Simulation summary

Measurements on AlAgS2 (I-42d) find a band gap of 3.13 eV (single crystal, room-temperature gap). With an optimally tuned hybrid with spin-orbit coupling, we obtain for chalcopyrite AlAgS2 a calculated electronic band gap of 3.86 eV. Calculations on the (10-13) face of ZrHf [P-6m2] with r2SCAN yield a surface energy σ of 1.98 J m⁻². With r2SCAN, we obtain for the (110) face of GaAg2Sr [Pnma] a WF of 3.06 eV. With r2SCAN, we obtain for NbSi [Pnma] a mean energy for a set of vacant lattice sites of 0.93 eV. With r2SCAN, we obtain for Zr5NiSb3 [P63/mcm] an atomic volume of 20.6 Å³ per atom. Calculations on SnV2C MAX phase with r2SCAN yield a formation energy per atom of -0.39 eV/atom. With r2SCAN, we obtain for ZnCu2Ni [P4/mmm] a root-mean-square Fermi speed ⟨v_F²⟩^(1/2) of 8.11 10⁵ m/s, a ħω_p,a of 6.61 eV, an unscreened plasma frequency along b of 6.61 eV and a plasma energy along the c direction of 4.53 eV. With r2SCAN, we obtain for aluminate sodalite Al6Ca4O12Te a formation energy per atom of -3.22 eV/atom.